First-principles data

formula	symmetry	case	expt.	theory	remark	result
ordered Sn0.25Ge0.75Se	Pm	-	-	LDA (VWN)	-	electron band mass 0.22 mₑ
rhombohedral NbKO3	-	relaxed from R3m	NbKO3 (orthorhombic perovskite, Amm2): formation enthalpy -1336 kJ/mol (powder, 298 K, oxide melt solution calorimetry with thermochemical cycle)	r2SCAN+D3(BJ)-ATM	-	formation energy from the elements -2.81 eV/atom
AlInO3	R3c	ε_biax = +1% in the (0001) plane	-	PBE	-	V/N 10.7 Å^3/atom
monoclinic In2Ge2O7	-	-	band gap 4.43 eV	PBE+D3	-	theoretical band gap 1.74 eV
MoNbV2O8	Cmmm	uniaxial strain ε = +1.6% along [001]	-	PBEsol	-	V/N 10.6 Å^3/atom
Au3K3Sb2	R-3m	uniaxial strain ε = -0.75% along [0001]	-	HSE06@PBE	-	theoretical lowest direct bandgap 1.546 eV
Ni3Co3MoTa	Pm	ε_biax = -2.25% in the (001) plane	-	PBE	-	energy difference ΔE with respect to the unstrained lattice 17.81 meV atom⁻¹; direction-averaged in-plane stress σip (positive for tension) -10.86 GPa
Sn2GeC	P-4m2	-	-	PBE	-	V/N 22.6 Å^3/atom
Li3SbTe3S	R3m	-	-	PBEsol	doubtful: the gap is so narrow that the bands may be inverted	hole effective mass (harmonic mean over directions) 0.799 mₑ
NbTaAg2O6	R-3	-	-	MACE-MPA-0+D3(BJ) (machine-learned potential)	without LO-TO splitting	highest phonon wavenumber at q = 0 (without LO–TO splitting) 886 cm⁻¹
ordered AlAs0.5Sb0.5	P3m1	ε_biax = -1% in the (0001) plane	-	B3PW91	-	theoretical band gap 1.43 eV
Ga3PSb2	C2221	-	-	LDA	-	formation energy from the elements -0.21 eV/atom
Co3Cu3Cd2N2	P-4m2	+2.4% biaxial strain in the (001) plane	-	PBEsol	-	theoretical band gap 0.00 eV
InLu3N4	C2/c	-	-	PBEsol	doubtful	electron band mass 0.29 mₑ
NbW3S7Se	P3m1	biaxially strained by +2% in the (0001) plane, cell otherwise fixed	-	PBE+D3(BJ)	-	energy difference ΔE with respect to the unstrained lattice 11.60 meV atom⁻¹; direction-averaged in-plane stress σip (positive for tension) 5.164 GPa
AlGaSbAs	R3m	-	-	MS2	-	theoretical band gap 0.70 eV
Mo2SSe2Te	P3m1	ε_biax = +0.5% in the (0001) plane	-	WC	-	hole effective mass (harmonic mean over directions) 0.888 mₑ
In4Se3S	Cm	-1.5% biaxial strain in the (100) plane	-	PET-MAD-S 1.6+D3(BJ) (machine-learned potential)	-	V/N 28.0 Å^3/atom
Ba2MnCdO4	P4/mmm	-2.4% biaxial strain in the (001) plane	-	PBEsol	-	electronic density of states near the Fermi level (within about 0.4 eV) 0.149 states/eV per atom; largest local spin magnetic moment μ_spin 2.230 μ_B; direction-averaged in-plane stress σip (positive for tension) -5.448 GPa
BaSrRu2O6	Amm2	-	-	PBEsol	-	V/N 12.4 Å^3/atom
SiO2	P6222	-1% biaxial strain in the (0001) plane	unstrained SiO2 (P6222): volume 13.23 Å³/atom (diffraction)	BKS (force field)	-	V/N 13.7 Å^3/atom
Ti2VCN2	C2	C2 order	-	PBEsol	-	V/N 9.2 Å^3/atom
Ge6Si5C	P3m1	-	-	SevenNet-0 (machine-learned potential)	-	frequency of the lowest Γ-point optical mode (negative values denote imaginary frequencies) 45.66 cm⁻¹
ordered Hf0.5Zr0.5S2	P-3m1	-	-	PBE+D3(BJ)	-	V/N 21.7 Å^3/atom
wurtzite ZnS	P63mc	-	ZnS (F-43m): highest zone-centre phonon 277.5 cm⁻¹ (16 K, Raman scattering)	PBE	without LO-TO splitting	highest phonon wavenumber at q = 0 (without LO–TO splitting) 321 cm⁻¹
CuSe	F-43m	-	-	PET-OMat-S (machine-learned potential)	-	isotropic shear modulus μ (Hill approximation) 8.84 GPa; Hill Young's modulus EH 25.46 GPa; elastic modulus C11 76.92 GPa; elastic modulus C12 68.32 GPa; elastic modulus C44 14.25 GPa; Hill-averaged Poisson ratio 0.440
NiPtIr2Si4	Pm	ε_biax = -0.8% in the (100) plane	-	PBE	doubtful	energy difference ΔE with respect to the unstrained lattice 2.028 meV atom⁻¹
AlGaLa2O6	P4/mcc	-	-	PBEsol	-	V/N 11.2 Å^3/atom
ordered Zr0.5Ti0.5O2	I-4m2	ε_biax = +3% in the (001) plane	unstrained Zr0.5Ti0.5O2 (alloy, Pbcn): band gap 3.65 eV (diffuse reflectance at room temperature)	GW (G0W0@PBE)	-	theoretical band gap 3.44 eV
NbZr2HfO8	P-4m2	biaxially strained by +1.5% in the (001) plane, cell otherwise fixed	-	LDA	doubtful: the average over energy may be far from the value at the Fermi level itself, and can even change the other way	electronic density of states near the Fermi level (within about 0.4 eV) 0.253 states/eV per atom
Bi2PbTe4	-	nanosheet	-	HSE06	-	ionization energy 5.82 eV
AuCeSb2	P4/nmm	-	saturation moment per atom 0.41 μB (single crystal, in a saturating field, along c, saturation magnetization near 7 T along the easy c axis)	PBE	-	magnetic moment 0.13 μ_B/atom